Calculated properties

Ta2V3CN4 [I4/mmm] / DFT (PBEsol) / volume 9.5 Å³ per atom
(001) ordered Ge0.5Si0.5O2 surface [P21], 14.1 Å slab / PET-OMat-S (machine-learned potential) / surface energy 1.40 J/m²
Sr3HfTaNbO9 [Amm2] / rSCAN (remark: doubtful: it includes the strain energy of another functional's geometry) / formation energy -3.31 eV per atom
Bi2PCl2I [Pmn21] / DFT-LDA (remark: without LO-TO splitting) / highest zone-center phonon 316 cm⁻¹
Sn2GeSi [P3m1], As substituting for Si (next to 4 Sn), 1 in 8 / LAK / density of states within about 0.4 eV of the Fermi level 0.171 states/eV per atom
(11-20) ordered Cd0.8Hg0.2S surface [R3m], 6.2 Å slab / DFT (PBEsol) / surface energy 0.42 J/m²
(100) Cd2Al5 surface [I4/mmm], 7.4 Å slab / DFT (PBEsol) / surface energy 0.88 J/m²
(001) Hf2Cd surface [I4/mmm], 13.7 Å slab / DFT-LDA / work function 4.42 eV
LaYTa2O8 [P2], neutral native oxygen interstitial (O_{i}), 24-atom cell, μ_i = μ_i(pure element) / DFT (PBEsol) / formation energy 1.18 eV
rock-salt LuS [Fm-3m] / PBE+D3(BJ) / calculated band gap 0.00 eV
AsI3 [P-31m], 2D sheet, thickness of 3 layers / PBE+D3(BJ) / calculated band gap 1.99 eV; vs observed: bulk AsI3 (R-3): band gap = 2.08 eV (293 K, indirect, optical absorption)
alpha-ZrSi, tungsten incorporated on the zirconium sublattice (W_{Zr}), W doping level: 12.5% / BLYP / density of states within about 0.4 eV of the Fermi level 0.391 states/eV per atom
CaBiS2F [P4/nmm], sheet, 2 layers / DFT-LDA / calculated band gap 0.47 eV
C [Fd-3m], (111) surface, 10.3 Å film, hydrogen-capped / PBE0@PBE / electron affinity 0.42 eV
cubic SrTiO3 [Pm-3m] / DFT (PBEsol) / calculated band gap 1.85 eV; vs observed: band gap = 3.2 eV (powder, photoelectrochemical photocurrent spectrum)
In2NAs [Pmc21] / DFT (PBEsol) / formation energy 0.01 eV per atom
B2 MnZn [Pm-3m] / optB86b-vdW / density of states within about 0.4 eV of the Fermi level 0.657 states/eV per atom / largest spin moment on one atom 3.288 μB; vs observed: Mn0.50Zn0.50 (alloy, β1, CsCl type, Pm-3m): ordered moment = 3.4 μB (for Mn, canted, total Mn moment, neutron diffraction)
ordered Mg0.5Zn0.5S0.5Se0.5 [Pmm2], copper incorporated on the zinc sublattice (Cu_{Zn}), 1/8 substitution / DFT (PBE) (remark: doubtful) / net spin moment of the cell 0.997 μB / largest spin moment on one atom 0.321 μB
(111) Al surface, 9.2 Å slab / RPBE+D3 / work function 4.00 eV; vs observed: work function = 4.25 eV (single crystal, (111) face, clean surface)
ordered Hg0.2Zn0.8S0.6Se0.4 [Cm] / BLYP+U / calculated widest gap near the Fermi level 0.359 eV / calculated gap between filled and empty levels 0.359 eV
(001) TiCr2Si6 surface [C222], 6.3 Å slab / DFT-LDA (remark: doubtful) / density of states within about 0.2 eV of the Fermi level 0.757 states/eV per atom
calcite-type InBO3 [R-3c], Si substituting for B, 1 in 8 / AM05 (remark: doubtful: it includes the strain energy of another functional's geometry) / substitution energy 2.28 eV
ordered Sn0.5Si0.5O2 [P21/c] / SCAN / hole mass (harmonic mean over directions) 1.467 m_e
(100) AgCu2Sn surface [Pmn21], 4.4 Å slab / DFT (PBE) (remark: doubtful: it includes the strain energy of another functional's geometry) / surface energy 0.57 J/m²